First-principles data

PET-OMAD-S (machine-learned potential) predicts that GaIn2N3 (P-3m1) has a bulk modulus B0 of 181 GPa.
GFN1-xTB (tight binding) predicts that Sn2PbSi5 (Cmm2) has a bulk modulus B0 of 69 GPa.
PET-OMAD-S+D3(BJ) (machine-learned potential) predicts that triclinic In4SeS3 (P1) has a bulk modulus B0 of 52 GPa.
DFT (PBEsol) predicts that B2 PdAl (Pm-3m) has a bulk modulus B0 of 169 GPa.
In experiments on ScSb (Fm-3m), the bulk modulus is 58 GPa (powder, synchrotron X-ray diffraction under pressure). DFT (LDA) predicts that rocksalt scandium monoantimonide (Fm-3m) has a bulk modulus B0 of 78 GPa.
PET-OMat-S (machine-learned potential) gives MnFe2Pt3 (P2/m) a bulk modulus B0 of 178 GPa.
SevenNet-0 (machine-learned potential) predicts that orthorhombic YTaPt2 (Amm2) has a bulk modulus B0 of 160 GPa.
MACE-MPA-0 (machine-learned potential) predicts that tetragonal CaSrTa2O6 (P4/mmm) has a bulk modulus B0 of 188 GPa.
DFT (PBEsol) gives ZrCd2 (Fd-3m) a bulk modulus B0 of 101 GPa.
DFT (r2SCAN) gives tetragonal BaHfZn2 (P4/mmm) a bulk modulus B0 of 56 GPa.
DFT (PBEsol) predicts that hexagonal titanium monosilicide (P63/mmc) has a bulk modulus B0 of 115 GPa.
In the lab, Au (Fm-3m) shows a bulk modulus of 167 GPa (fcc, ultrasonic). optB88-vdW gives cubic gold (Fm-3m) a bulk modulus B0 of 144 GPa.
MACE-MPA-0 (machine-learned potential) predicts that rhombohedral MgZnSn2O6 (R3) has a bulk modulus B0 of 147 GPa.
PET-OMAD-S (machine-learned potential) gives perovskite barium zirconium trisulfide (Pnma) a bulk modulus B0 of 52 GPa.
PET-OMAD-S (machine-learned potential) gives monoclinic Bi3AsSeTe5 (Cm) a bulk modulus B0 of 37 GPa.
SevenNet-l3i5 (machine-learned potential) predicts that tetragonal Mg3PdNi8 (P-4m2) has a bulk modulus B0 of 140 GPa.
MACE-MPA-0 (machine-learned potential) predicts that rhombohedral In5NAs4 (R3m) has a bulk modulus B0 of 59 GPa.
MACE-MPA-0 (machine-learned potential) predicts that orthorhombic PdAuIn4Sb4 (C222) has a bulk modulus B0 of 49 GPa.
Experimentally, AlN (P63mc) has a bulk modulus of 210 GPa (wurtzite, derived from measured elastic constants). rev-vdW-DF2 predicts that wurtzite aluminium nitride has a bulk modulus B0 of 198 GPa.
SevenNet-l3i5 (machine-learned potential) predicts that CsLiMoO4 (F-43m) has a bulk modulus B0 of 32 GPa.
PET-OMat-S (machine-learned potential) gives CdBe4SSe4 (Imm2) a bulk modulus B0 of 69 GPa.
WC gives triclinic AgGeF6 (P-1) a bulk modulus B0 of 45 GPa.
SevenNet-l3i5 (machine-learned potential) gives cubic Na3CaLuSe4 (P-43m) a bulk modulus B0 of 31 GPa.
EAM (force field) gives FeCo2Ni3 (P2/m) a bulk modulus B0 of 169 GPa.
In the lab, LaS (Fm-3m) shows a bulk modulus of 89 GPa. optB88-vdW predicts that rocksalt lanthanum monosulphide (Fm-3m) has a bulk modulus B0 of 85 GPa.
DFT (LDA) gives L12 LaPd3 (Pm-3m) a bulk modulus B0 of 145 GPa.
DFT (PBE) predicts that ScY6Li (P-6m2) has a bulk modulus B0 of 38 GPa.
DFT (PBE) gives cubic SrSnO3 (Pm-3m) a bulk modulus B0 of 144 GPa.
DFT (PBEsol) predicts that Mg6SSe5 (R3) has a bulk modulus B0 of 49 GPa.
GFN1-xTB (tight binding) gives cubic CdZnGa4O8 (F-43m) a bulk modulus B0 of 87 GPa.
PET-OMat-S (machine-learned potential) gives monoclinic Au3PdSn4 (P2/m) a bulk modulus B0 of 71 GPa.
DFT (PBE) gives trigonal MgCdZn2O4 (P3m1) a bulk modulus B0 of 112 GPa.